## Cu2HgSiS4 (Pmn2_1)
r²SCAN results
shear modulus: 30 GPa
E: 80.8 GPa

## MgZn2Te3 (Cc)
G0W0 with the Wannier-Mott model (from r2SCAN) results
lowest direct exciton energy (G0W0+BSE): 2.86 eV

## BaZrSi3O9 (P-6c2), (10-12) surface
r²SCAN results
E_surf: 1.37 J/m²

## Co5Al6 (P-3m1)
r²SCAN results
volume per atom: 12.3 Å3/atom

## HfCu4Si2 (210) (P4_2/mnm)
r²SCAN results
WF: 4.39 eV

## CuCd2GaSe4 (I-42m)
AFQMC on cohesion (with the RPA's size correction) results
auxiliary-field QMC cohesive energy E_coh: 3.069 eV/atom
ratio of the correlation contribution to the total cohesive energy: 43 %

## Na2BaCuV2O8 (C2/c)
r²SCAN results
net spin moment: 0.00 Bohr magnetons per atom

## MnFe4Ga (P-3m1)
r²SCAN results
K_0: 122 GPa

## CuCrZrSe4 (110) (Imma)
r²SCAN results
E_surf: 0.51 J/m²

## CaSb4Te7 (P-3m1)
r2SCAN+rVV10 results
shear modulus: 20 GPa
E: 50 GPa

## CuPS3 (P42/mnm)
HSE results
calculated electronic band gap: 2.19 eV
experiment: band gap 2.2 eV (298 K, UV-vis diffuse reflectance)

## TiV2C3 (C2/m)
r2SCAN+DMFT at 600 K with a fixed double counting, paramagnetic results
DMFT gap in the paramagnetic phase: 0.0 eV
correlation-induced mass enhancement calculated with DMFT: 1.17
largest instantaneous local magnetic moment along one axis from DMFT: 1.71 Bohr magnetons
largest long-time local moment (z component, paramagnetic DMFT): 0.12 Bohr magnetons

## CrF3 (R-3c)
r2SCAN+U results
formation energy: -3.04 eV/atom
experiment: formation enthalpy -1159 kJ/mol (hexagonal, 298 K)

## NaHgPO4 (Cmcm)
r²SCAN results
K_0: 77 GPa

## Ga4Al2O9 (P-3c1)
r²SCAN results
net spin moment: 0.00 Bohr magnetons per atom

## Fe5Al3B2 (P4/mbm)
r2SCAN+DMFT at 600 K with a fixed double counting, paramagnetic results
DMFT gap in the paramagnetic phase: 0.0 eV
largest instantaneous local magnetic moment along one axis from DMFT: 1.74 Bohr magnetons
DMFT local moment m_loc on long timescales: 0.63 Bohr magnetons

## alpha-LiAlH4 (P2_1/c)
r²SCAN results
average energy required to remove all H2: 0.49 eV per molecule
theoretical gravimetric H2 release capacity: 10.62 %

## CaP2 (Pna2_1)
diffusion Monte Carlo on cohesion (with LDA's fixed nodes, against r2SCAN) results
diffusion Monte Carlo correction to the cohesive energy: -0.19 eV/atom

## KCu4Se3 (P4/mmm)
r²SCAN results
density: 5.65 g/cm³
energy above the lowest-energy combination of other phases: 13 meV atom⁻¹
D(E_F): 0.38 per eV per atom

## Tb4Mg3Co2 (P2/m)
r²SCAN results
remark: 4f moments left out
maximum on-site magnetic moment: 1.23 Bohr magnetons
saturation magnetization: 0.00 T
spin polarization ratio at the Fermi energy (absolute value): 0.00 %
min(E_non-FM) − E_FM: -6 meV per magnetic atom

## TiVO4 (C2221)
r2SCAN+U results
calculated direct band gap: 0.14 eV

## LiSnS2 (11-20) (R-3m)
r2SCAN+rVV10 results
WF: 4.56 eV

## ZrRh3Ge2 (P21/m)
r²SCAN results
formation energy: -0.79 eV/atom

## VMnGa5 (110) (Cmmm)
r²SCAN results
E_surf: 1.12 J/m²

## Ba2HfTiO6 (P4mm)
HSE results
calculated electronic band gap: 4.05 eV
experiment: BaHf0.5Ti0.5O3 (alloy, amorphous): optical gap 4.6 eV (film, direct allowed transition fit, spectroscopic ellipsometry)

## CsSrH3 (Pm-3m)
r²SCAN results
formation energy: -0.48 eV/atom

## CaMo2O4 (Fd-3m), u: 3.5, double counting: following, bands: pbesol, kelvin: 600
PBEsol+DMFT at 600 K with U = 3.5 eV results
DMFT magnetic-ion character of the band-edge states (lesser of the two edge values, 0 if there is no gap or a broad band defines it): 83 %

## LiClO4 (Pnma)
diffusion Monte Carlo on cohesion (with LDA's fixed nodes, against r2SCAN) results
diffusion Monte Carlo correction to the cohesive energy: -0.18 eV/atom

## Ti4Ni2O (Fd-3m)
PBEsol+DMFT at 600 K with a fixed double counting, paramagnetic results
DMFT gap in the paramagnetic phase: 0.0 eV
correlation-induced mass enhancement calculated with DMFT: 1.36
DMFT electronic specific heat coefficient per formula unit: 39.7 mJ/(mol K²)
DMFT instantaneous local magnetic moment: 1.644 Bohr magnetons
DMFT local moment m_loc on long timescales: 0.34 Bohr magnetons

## CsTe4 (P2_1/c)
HSE results
calculated electronic band gap: 0.90 eV

## Os2Ge3 (P-4c2)
HSE results
volume per atom: 15.3 Å3/atom
experiment: volume 15.02 Å³/atom (diffraction)

## NdTh8 (I4/mmm), (411) surface
r²SCAN results
E_surf: 1.15 J/m²